[LDA] ZrGa₂Al₃ (space group P-4m2): atomic volume = 17 Å^3/atom
[MS2] PbCdSnS3 (space group P3m1): atomic volume = 24 Å^3/atom
[GGA-PBEsol] YIrAl₂ (space group Cmcm): atomic volume = 19 Å^3/atom
[GGA-PBEsol] InVO4 (space group I41/a): atomic volume = 11 Å^3/atom; vs lab value: InVO4 (Cmcm): volume = 13.53 Å³/atom (diffraction)
[rigid-ion Morse (force field)] CaZn₇O₈ (space group P3m1), (10-10) in-plane biaxial strain of +1.5%: atomic volume = 12 Å^3/atom
[CHGNet 0.3.0 (machine-learned potential)] Sr₂BiSbO₆ (space group R-3): atomic volume = 15 Å^3/atom
[GGA-PBEsol] MgAg₂Sn (space group P4/mmm): atomic volume = 19 Å^3/atom
[HSE] Ag₂HgSnS₄ (space group I-42m): atomic volume = 25 Å^3/atom
[GGA-PBEsol] La₂PSb (space group P4/mmm): atomic volume = 30 Å^3/atom
[r2SCAN+D3(BJ)] Ru₄Zr₃Ge (space group Im-3m): atomic volume = 16 Å^3/atom
[SevenNet-l3i5 (machine-learned potential)] Cs₂CuPbF₆ (space group Fm-3m): atomic volume = 19 Å^3/atom
[r²SCAN] Mg₂PdSi₂ (space group P4/mbm): atomic volume = 17 Å^3/atom
[GGA-PBEsol] Cu2SnTe3 (space group Imm2), +0.8% biaxial strain in the (001) plane: atomic volume = 28 Å^3/atom
[SevenNet-0 (machine-learned potential)] Hf2CSn MAX phase (space group P63/mmc): atomic volume = 18 Å^3/atom
[GGA-PBEsol] SrCa₅Se₆ (space group C2/m): atomic volume = 26 Å^3/atom
[HSE] BaMg4Ga2Pb (space group P4/mmm): atomic volume = 26 Å^3/atom